With HSE06 hybrid DFT, we obtain for the (010) surface of Ag2HgSnS3Te (Cm) (8.2 Å film) an E_vac − E_VBM of 6.5 eV.

Calculations on a neutral silicon-site vacancy (site 3 of 3) in a sheet of As1 Si1 (36-atom cell) with r2SCAN meta-GGA yield an E_vac − E_VBM of 5.3 eV.

With HISS, we obtain for a slab model of the (001) surface of As1 Rh1 Te1 (about 12 Å thick, with P for the outermost As) an E_vac − E_VBM of 5.3 eV.

With r2SCAN meta-GGA, we obtain for Lu1 Po2 Tl1(11-20) (R-3m) (6.6 Å film) an E_vac − E_VBM of 4.3 eV.

With r2SCAN+D3(BJ), we obtain for Cd2 S2 Se1 Sn1(11-20) (P3m1) (9.9 Å film) an E_vac − E_VBM of 4.7 eV.

With PBEsol+D3(BJ), we obtain for the (11-20) surface of InGaPSb (P3m1) (8.4 Å film) an E_vac − E_VBM of 4.9 eV.

Calculations on Br2 H1 K1(11-20) (P6₃/mmc) (10.2 Å film) with r2SCAN meta-GGA yield an E_vac − E_VBM of 6.8 eV.

Calculations on the (100) surface of Rb2AgCl7 (C2/m) (10.0 Å film) with HISS yield an E_vac − E_VBM of 7.3 eV.

Calculations on Mg1 Pb4 Se5(110) (C2/m) (12.0 Å film) with rev-vdW-DF2 yield an E_vac − E_VBM of 4.9 eV.

Calculations on K1 Sc1 Se1 Te1(11-20) (R3m) (4.1 Å film) with HSE06 hybrid DFT yield an E_vac − E_VBM of 5.5 eV.

Calculations on Al3 As2 In1 N2(11-20) (P3m1) (7.3 Å film) with DFT-LDA yield an E_vac − E_VBM of 5.1 eV.

Calculations on Bi1 Ca1 I1 O2(100) (I4mm) (6.0 Å film) with TASK yield an E_vac − E_VBM of 4.0 eV.

Calculations on Ca2 Mg1 S3(001) (Immm) (11.6 Å film) with WC yield an E_vac − E_VBM of 4.0 eV.

With HSE06 hybrid DFT, we obtain for a sheet of alpha-SnSe (Pnma) (3 layers) an E_vac − E_VBM of 4.7 eV. Experimentally, SnSe (orthorhombic (GeS-type, Pnma)) has an ionisation energy of 4.92 eV ((100) face, XPS secondary cut-off).

With r2SCAN meta-GGA, we obtain for Mg3 N2(11-20) (R-3c) (10.8 Å film) an E_vac − E_VBM of 3.0 eV.

Calculations on a selenium-for-tellurium substitution in a sheet of Ge1 Te1 (25% Se) with HISS+SOC (remark: doubtful: differences from other cells or methods may come from unequal k-meshes, smearings or other settings) yield an E_vac − E_VBM of 5.9 eV.

Calculations on rhombohedral NaN₃(10-10) (10.5 Å film) with r2SCAN meta-GGA yield an E_vac − E_VBM of 4.1 eV.

With PBEsol+D3(BJ), we obtain for S1 Se3 Te1 Zn5(11-20) (R3m) (4.0 Å film) an E_vac − E_VBM of 5.9 eV.

Calculations on ordered In₀.₄Al₀.₆As(010) (Cm) (8.3 Å film) with HSE06 hybrid DFT yield an E_vac − E_VBM of 5.6 eV.

Calculations on La3 N1 P1 Sb1(010) (P2₁/m) (12.9 Å film) with DFT (PBEsol) yield an E_vac − E_VBM of 3.1 eV.

With HSE06 hybrid DFT, we obtain for the (110) surface of Zn2SnO4 (Cmmm) (4.8 Å film) an E_vac − E_VBM of 7.1 eV. When Zn2SnO4 (Fd-3m) is measured, the ionisation energy is 7.94 eV.

Calculations on In1 P1 S1 Zn1(11-20) (R3m) (4.0 Å film) with DFT-LDA yield an E_vac − E_VBM of 5.9 eV.

With HSEsol, we obtain for a (100) film of Ca4GeS5 (about 9 Å thick (on the ordered crystal's own axes), with Pb for the outermost Ca) an E_vac − E_VBM of 4.8 eV.

Calculations on Cd1 Pb2 S3(001) (Cmcm) (5.8 Å film) with r2SCAN meta-GGA yield an E_vac − E_VBM of 4.8 eV.

Calculations on Pb3 S2 Se2 Sn1(110) (P4/mmm) (14.9 Å film) with DFT (PBEsol) yield an E_vac − E_VBM of 4.0 eV.

Calculations on Sn1 Te2(110) (Pa-3) (7.9 Å film) with DFT-LDA (remark: doubtful: the cells may differ in a second way, such as a distortion that only some of them made, so their differences needn't come from the stated change) yield an E_vac − E_VBM of 4.5 eV.

With r2SCAN meta-GGA, we obtain for Cd1 Mg1 S1 Te1(11-20) (R3m) (10.8 Å film) an E_vac − E_VBM of 5.6 eV.

Calculations on the (001) surface plane of spodumene (LiAlSi₂O₆) (9.8 Å film) with r2SCAN+D3(BJ) yield an E_vac − E_VBM of 6.6 eV.

With HSE06 hybrid DFT, we obtain for As1 Ga2 In1 N2(100) (Imm2) (3.4 Å film) an E_vac − E_VBM of 4.7 eV.

With r2SCAN+rVV10, we obtain for a sheet of 14H-PbI2 (P3m1) (2 layers) an E_vac − E_VBM of 6.6 eV.

Calculations on the (100) surface of Ga2AlNP2 (I-4m2) (5.5 Å film) with AM05 yield an E_vac − E_VBM of 4.9 eV.

With rSCAN, we obtain for the (100) surface of GeSc2Te4 (I-4m2) (5.8 Å film) an E_vac − E_VBM of 5.1 eV.